{"compound": "tetragonal Pt₂Al₃", "space_group": "I4/mmm", "system": "on the lattice of Co2Al3", "method": "hybrid DFT (HSE06)", "frequency of the lowest Γ-point optical mode (negative values denote imaginary frequencies) [cm⁻¹]": 91.88}
{"compound": "GaAl3P2Sb2", "space_group": "P-4m2", "system": "-1% uniaxial strain along [001]", "method": "DSH", "computed band gap [eV]": 1.55}
{"compound": "hexagonal Ti₆BP₂", "space_group": "P6̄2m", "method": "OFR2", "density of states within about 0.2 eV of the Fermi energy [states/eV per atom]": 0.346}
{"compound": "rhombohedral Al₂O₃", "space_group": "R3m", "system": "+3% biaxial strain in the (0001) plane", "experiment": "unstrained Al2O3 (R-3c): volume 8.47 Å³/atom (diffraction)", "method": "vdW-DF3-opt2", "average volume per atom [Å³ per atom]": 9.6}
{"compound": "TiCr3Al2", "space_group": "P4/mmm", "method": "DFT-PBEsol", "computed band gap [eV]": 0.00}
{"compound": "H3SI", "space_group": "R3m", "method": "rev-vdW-DF2", "computed band gap [eV]": 3.65}
{"compound": "SnPtS4", "space_group": "Imma", "system": "on the lattice of SnPtSe4", "method": "evGW0@r2SCAN", "computed min. direct gap [eV]": 2.149}
{"compound": "orthorhombic Al₄CO₄", "space_group": "Cmc2₁", "system": "-1% uniaxial strain along [010]", "experiment": "Al4CO4 (Cmc21): a = 5.76, b = 8.537, c = 9.121 Å (diffraction, on the paper's own axes)", "method": "DFT (r2SCAN)", "a-axis lattice constant [Å]": 5.751, "b-axis length [Å]": 8.453, "c lattice constant [Å]": 9.122, "density [g/cm³]": 2.755, "mean distance to the closest neighbouring atom [Å]": 1.798, "minimum first-shell distance around C [Å]": 1.897}
{"compound": "CaPb2SnTe4", "space_group": "P4/mmm", "system": "-2.4% biaxial strain in the (001) plane", "method": "DFT (r2SCAN)", "remark": "doubtful", "mean high-frequency relative permittivity": 22.36, "direction-averaged n(0)": 4.729}
{"compound": "orthorhombic Na₂CaCl₄", "space_group": "Cmmm", "method": "BEEF-vdW", "compression modulus [GPa]": 18}
{"compound": "tetragonal SrPbP", "space_group": "P4/nmm", "method": "HSE12s", "compression modulus [GPa]": 42}
{"compound": "TaAuNi2", "space_group": "I4/mmm", "system": "on the lattice of TaRhNi2", "method": "DFT-PBEsol", "density of states within about 0.2 eV of the Fermi energy [states/eV per atom]": 0.732, "mean Fermi velocity ⟨vF⟩ [10⁵ m/s]": 2.689, "highest spin magnetic moment among all atomic sites [μ_B]": 0.000}
{"compound": "triclinic ZnIn₃AsTe₄", "space_group": "P1", "system": "on the lattice of ZnIn3AsSe4", "method": "PBEsol+D3", "computed band gap [eV]": 0.74}
{"compound": "trigonal Cu₂GaAlO₄", "space_group": "P3̄m1", "experiment": "CuAl0.5Ga0.5O2 (alloy, R-3m): band gap 2.84 eV (optical absorption)", "method": "WC", "computed band gap [eV]": 1.34}
{"compound": "BaCaAuAs", "space_group": "F-43m", "system": "on the lattice of BaCaAuSb", "method": "hybrid DFT (HSE06)", "computed band gap [eV]": 0.86}
{"compound": "tetragonal K₃Zn₂F₇", "space_group": "I4/mmm", "system": "+1.6% biaxial strain in the (100) plane", "method": "DFT-PBEsol", "frequency of the lowest Γ-point optical mode (negative values denote imaginary frequencies) [cm⁻¹]": 62.28, "mean high-frequency relative permittivity": 2.284, "direction-averaged n(0)": 1.511}